PBEsol run on wurtzite-stannite Cu2CdSiS4, W at the Cd position, 1 in every 4 substituted (remark: doubtful) finished: calculated widest gap near the Fermi level = 0.330 eV [experiment: undoped Cu2CdSiS4 (wurtz-stannite, Pmn21): band gap 2.45 eV (300 K, indirect)]
M05 run on Sr2H3B5O11 in C2, no. 5, N at the O position (site 6 of 6), 1 in every 22 substituted (remark: doubtful) finished: calculated widest gap near the Fermi level = 3.920 eV
WC run on ordered Mg0.1Cd0.1Zn0.8Te in P1, no. 1, neutral antisite Zn on the Te sublattice (site 8 of 10), 40-atom supercell finished: calculated widest gap near the Fermi level = 0.374 eV, calculated gap between filled and empty levels = 0.000 eV
r²SCAN run on ScAuO3 in Cmmm, no. 65, Zn at the Au position (site 2 of 2), 1 in every 6 substituted finished: calculated widest gap near the Fermi level = 0.541 eV, calculated gap between filled and empty levels = 0.000 eV
r²SCAN+rVV10 run on Fe3Al2Si3 in P-1, C substituting for Si (7-fold site), 8.33% C finished: calculated widest gap near the Fermi level = 0.408 eV, calculated gap between filled and empty levels = 0.408 eV [experiment: undoped Fe3Al2Si3 (P-1): band gap 0.18 eV (polycrystal, Arrhenius plot of resistivity)]
HSE06 run on Pb2SnSe2Te in P3m1, no. 156 finished: calculated widest gap near the Fermi level = 0.617 eV, calculated gap between filled and empty levels = 0.617 eV
PBE0 run on Rb2ZnAsH in P21/m, Ga substituting for Zn, 1 in 6 finished: calculated widest gap near the Fermi level = 1.711 eV, calculated gap between filled and empty levels = 1.711 eV, net spin moment of the cell = 1 μB, largest spin moment on one atom = 0.192 μB
HSE06 run on Li3SbO4 in P2/c, S substituting for O (6-fold site), 6.25% S finished: calculated widest gap near the Fermi level = 3.544 eV, calculated gap between filled and empty levels = 3.544 eV
DD-r²SCANH run on BaYAgSSe2 in Cmcm, Sb substituting for Se, 1 in 12 (remark: doubtful) finished: calculated widest gap near the Fermi level = 0.872 eV, net spin moment of the cell = 1 μB, largest spin moment on one atom = 0.308 μB
HSE06 run on Sr2SnO4 in P4_2/ncm, no. 138, K at the Sr position, 1 in every 8 substituted finished: calculated widest gap near the Fermi level = 4.037 eV, calculated gap between filled and empty levels = 0.050 eV, net spin moment of the cell = 1 μB, largest spin moment on one atom = 0.272 μB [experiment: undoped Sr2SnO4 (Cmce): optical gap 4.6 eV (roughly, at an unstated temperature, by optical absorption)]
BEEF-vdW run on Tl3TaS4 in I-43m, no. 217, Nb at the Ta position, 1 in every 4 substituted finished: calculated widest gap near the Fermi level = 2.606 eV, calculated gap between filled and empty levels = 2.606 eV [experiment: undoped Tl3TaS4 (I-43m): band gap 2.6 eV]
HSE06 run on Cd3STe2 in Imm2, no. 44, neutral Te-site vacancy, 30-atom supercell finished: calculated widest gap near the Fermi level = 1.696 eV, calculated gap between filled and empty levels = 1.696 eV